First-principles data

r²SCAN gives GdNi2P2 (I4/mmm) a largest atomic magnetic moment of 7.03 μ_B, a spontaneous magnetization of 0.00 T, a magnitude of the spin polarization at the Fermi level of 0.0 % and a ferromagnetic stabilization energy relative to the lowest competing magnetic order of -5 meV per magnetic atom.

r²SCAN predicts that La$_{3}$FeSb$_{6}$ (Cmme, No. 67) has a largest atomic magnetic moment of 2.88 μ_B, a spontaneous magnetization of 0.00 T, a magnitude of the spin polarization at the Fermi level of 0.0 % and a ferromagnetic stabilization energy relative to the lowest competing magnetic order of -128 meV per magnetic atom.

r²SCAN gives Zr$_{2}$Mn$_{3}$Co$_{3}$Ir$_{2}$ (R3m, No. 160) a largest atomic magnetic moment of 3.75 μ_B, a spontaneous magnetization of 1.16 T, a magnitude of the spin polarization at the Fermi level of 36 % and a ferromagnetic stabilization energy relative to the lowest competing magnetic order of 28 meV per magnetic atom.

r²SCAN predicts that Ba$_{3}$La$_{2}$Co$_{3}$Te$_{4}$ (R$\bar{3}$m, No. 166) has a largest atomic magnetic moment of 1.55 μ_B, a spontaneous magnetization of 0.08 T, a magnitude of the spin polarization at the Fermi level of 80 % and a ferromagnetic stabilization energy relative to the lowest competing magnetic order of 0.0 meV per magnetic atom.

HSE predicts that PbV3O6(PO4) (Pna21) has a largest atomic magnetic moment of 0.74 μ_B, a spontaneous magnetization of 0.11 T and a ferromagnetic stabilization energy relative to the lowest competing magnetic order of 0.0 meV per magnetic atom.

r²SCAN gives Mn$_{9}$Al (Pmc2$_{1}$, No. 26) a largest atomic magnetic moment of 3.77 μ_B, a spontaneous magnetization of 0.00 T, a magnitude of the spin polarization at the Fermi level of 0.0 % and a ferromagnetic stabilization energy relative to the lowest competing magnetic order of -173 meV per magnetic atom.

r²SCAN gives MnRhIr (I4mm, No. 107) a largest atomic magnetic moment of 3.51 μ_B, a spontaneous magnetization of 0.00 T, a magnitude of the spin polarization at the Fermi level of 0.0 % and a ferromagnetic stabilization energy relative to the lowest competing magnetic order of -214 meV per magnetic atom.

r²SCAN+U gives Co$_{3}$Al$_{3}$Cr$_{2}$O$_{12}$ (R3, No. 146) a largest atomic magnetic moment of 2.38 μ_B, a spontaneous magnetization of 0.00 T and a ferromagnetic stabilization energy relative to the lowest competing magnetic order of -78 meV per magnetic atom.

r²SCAN gives USiB (P6$_{3}$/mmc, No. 194) a largest atomic magnetic moment of 2.08 μ_B, a spontaneous magnetization of 0.00 T, a magnitude of the spin polarization at the Fermi level of 0.0 % and a ferromagnetic stabilization energy relative to the lowest competing magnetic order of -18 meV per magnetic atom.

In experiments on MnF2 (rutile, P42/mnm), the ordered moment is 4.98 μB (for Mn, extrapolated to 0 K). r²SCAN+U gives cotunnite-type MnF$_{2}$ a largest atomic magnetic moment of 4.32 μ_B, a spontaneous magnetization of 0.00 T and a ferromagnetic stabilization energy relative to the lowest competing magnetic order of -11 meV per magnetic atom.

GGA-PBE gives WMn (Pm-3m) a largest atomic magnetic moment of 0.88 μ_B, a spontaneous magnetization of 0.00 T, a magnitude of the spin polarization at the Fermi level of 0.0 % and a ferromagnetic stabilization energy relative to the lowest competing magnetic order of -20 meV per magnetic atom.

When Sr2CoO3F (alloy, I4/mmm) is measured, the ordered moment is 3.18 μB (for Co, 3 K, neutron powder diffraction). r²SCAN gives Sr$_{2}$CoO$_{3}$F (P$\bar{1}$, No. 2) a largest atomic magnetic moment of 2.64 μ_B, a spontaneous magnetization of 0.00 T and a ferromagnetic stabilization energy relative to the lowest competing magnetic order of -91 meV per magnetic atom.

r²SCAN gives Sr3Mn2O7 (I4/mmm) a largest atomic magnetic moment of 2.41 μ_B, a spontaneous magnetization of 0.00 T and a ferromagnetic stabilization energy relative to the lowest competing magnetic order of -80 meV per magnetic atom.

r²SCAN+U gives LiMnVO$_{4}$F (P$\bar{1}$, No. 2) a largest atomic magnetic moment of 3.33 μ_B, a spontaneous magnetization of 0.00 T and a ferromagnetic stabilization energy relative to the lowest competing magnetic order of -28 meV per magnetic atom.

r²SCAN+U predicts that Li$_{4}$VO$_{2}$F$_{3}$ (C2/m, No. 12) has a largest atomic magnetic moment of 1.47 μ_B, a spontaneous magnetization of 0.00 T and a ferromagnetic stabilization energy relative to the lowest competing magnetic order of -54 meV per magnetic atom.

r²SCAN+U+rVV10 predicts that Fe3O2Br5 (Imm2) has a largest atomic magnetic moment of 3.51 μ_B, a spontaneous magnetization of 0.00 T and a ferromagnetic stabilization energy relative to the lowest competing magnetic order of -253 meV per magnetic atom.